Simulation summary

According to HSE06, a (100)-oriented film of PdZr2H2 (roughly 8 Å in thickness, outermost H sites occupied by F) has a calculated band gap of 0.0 eV.

According to HSE03+SOC, hexagonal close-packed Sn(10-11) surface (10.2 Å thick film) has a calculated band gap of 0.0 eV. In the lab, bulk Sn (Fd-3m) shows a band gap of 0 eV (at an unstated temperature).